{"compound": "tetragonal cupric oxide", "space_group": "P42/mmc, tetragonal", "method": "PBEsol", "length of lattice vector a [Å]": 2.891, "c lattice constant [Å]": 5.103}
{"compound": "Cd2SeS", "space_group": "P-4m2", "method": "r2SCAN", "atomic volume [Å³ per atom]": 27.2}
{"compound": "orthorhombic ordered TiSi0.75Ge0.25", "space_group": "Fmmm, orthorhombic", "method": "PET-OMat-S (machine-learned potential)", "heat of formation [eV per atom]": -0.51}
{"compound": "Ga2SeS", "space_group": "P-6m2", "method": "PBE+D3(BJ)", "heat of formation [eV per atom]": -0.64}
{"compound": "tetragonal WMoGeSi3", "space_group": "P4mm, tetragonal", "method": "PET-OMat-S (machine-learned potential)", "heat of formation [eV per atom]": -0.29}
{"compound": "Ta3GeSi5", "space_group": "C2", "system": "(001) surface, 6.6 Å film", "method": "r2SCAN", "work function φ [eV]": 4.25}
{"compound": "monoclinic Ir2PtNiSi4", "space_group": "Pm, monoclinic", "system": "Ga dopant on a Si site (Ga(Si)) (site 4 of 4), dopant: Ga, 25%", "method": "PBE", "electronic density of states near the Fermi level (within about 0.4 eV) [states/eV per atom]": 0.318}
{"compound": "orthorhombic In2GaAs2Sb", "space_group": "Imm2, orthorhombic", "system": "(100) slab, film 8.6 angstroms in thickness", "method": "PBEsol", "conduction band minimum below the vacuum level [eV]": 3.92}
{"compound": "Ni2GaBi", "space_group": "Pmc21", "system": "(010) surface, 12.0 Å film", "method": "PBEsol", "surface formation energy [J m⁻²]": 0.79}
{"compound": "monoclinic Pt3NiSi4", "space_group": "Pm, monoclinic", "system": "Sb dopant on a Si site (Sb(Si)) (next to 2 Ni, 4 Pt and 2 Si), dopant: Sb, 12.5%", "method": "PBEsol", "length of lattice vector a [Å]": 5.551, "unit cell dimension b [Å]": 3.594, "c lattice constant [Å]": 5.931, "average distance from the dopant site to its 8 nearest neighbors [Å]": 2.698, "volumetric strain based on volume per atom [%]": 4.528}
{"compound": "trigonal HfZr2CN2", "space_group": "P3m1, trigonal", "system": "H dopant on a N site (H(N)) (next to 3 Hf and 3 Zr), 1/8 substitution", "method": "r2SCAN", "electronic density of states near the Fermi level (within about 0.4 eV) [states/eV per atom]": 0.279}
{"compound": "rhombohedral InGaPAs", "space_group": "R3m, rhombohedral", "system": "neutral As on the In site (As(In)), (0001) biaxial strain ε = -0.75% (indexed on the ordered crystal's axes), 28 atoms per cell", "method": "PBE", "average outward relaxation of the first-neighbor shell around the defect [Å]": -0.024, "maximum host-atom displacement Δr_max [Å]": 0.109}
{"compound": "HfSnS2Se2", "space_group": "Pm", "method": "optB88-vdW", "atomic volume [Å³ per atom]": 25.5}
{"compound": "chalcopyrite copper indium diselenide", "space_group": "I-42d, tetragonal", "system": "(110) slab, film 4.1 angstroms in thickness", "method": "r2SCAN", "ionization potential (IP) [eV]": 5.41, "lab value": "CuInSe2 (I-42d): ionisation energy = 5.65 eV (single crystal, (011) face, photoelectron spectroscopy)"}
{"compound": "ZrSiN2F2", "system": "(010) thin film, ~7 Å thick, indexed on the ordered crystal's axes, outermost F replaced by Br", "method": "HSE06@PBE", "calculated band gap [eV]": 4.29}
{"compound": "monoclinic Ga2Al3P2As3", "space_group": "Cm, monoclinic", "system": "neutral Al vacancy (V(Al)) (site 2 of 3), 30-atom simulation cell", "method": "LDA", "total spin moment ms of the cell [μ_B]": 0.925, "maximum site-projected spin moment [μ_B]": 0.285}
{"compound": "W", "space_group": "Im-3m", "system": "(111) surface, 6.4 Å film", "method": "PBE", "average nearest-neighbour interatomic distance [Å]": 2.643, "film thickness (nucleus to nucleus) [Å]": 5.101, "min. internuclear distance [Å]": 2.550}
{"compound": "ilmenite-type MgGeO3", "space_group": "R-3", "system": "(0001) surface, 9.2 Å film", "method": "MACE-MPA-0 (machine-learned potential)", "surface formation energy [J m⁻²]": 1.02}
{"compound": "alumotantite (aluminum tantalate)", "method": "HSE06@PBE", "calculated band gap [eV]": 5.29}
{"compound": "γ-titanium aluminide", "system": "(101) slab, film 4.6 angstroms in thickness", "method": "LDA", "remark": "doubtful: it includes the strain energy of another functional's geometry", "surface formation energy [J m⁻²]": 2.00}
{"compound": "tetragonal Cu2ScN2I", "space_group": "I-4m2, tetragonal", "method": "PBE", "calculated band gap [eV]": 0.00}
{"compound": "trigonal WZrS3Se", "space_group": "P3m1, trigonal", "system": "neutral W vacancy (V(W)), supercell size: 24 atoms, reference: pure elements", "method": "PBE", "remark": "doubtful: it includes the strain energy of another functional's geometry", "formation energy [eV]": 4.68}
{"compound": "ilmenite cobalt(II) titanate", "method": "PBEsol+U", "maximum site-projected spin moment [μ_B]": 2.680, "lab value": "ordered moment = 3.08 μB (ilmenite, for Co, 1.5 K, neutron powder diffraction)"}
{"compound": "tetragonal CSi7", "space_group": "P-4m2, tetragonal", "system": "Mg dopant on a Si site (Mg(Si)) (site 2 of 4), 1/28 substitution", "method": "LAK", "remark": "doubtful", "electronic density of states near the Fermi level (within about 0.4 eV) [states/eV per atom]": 0.090}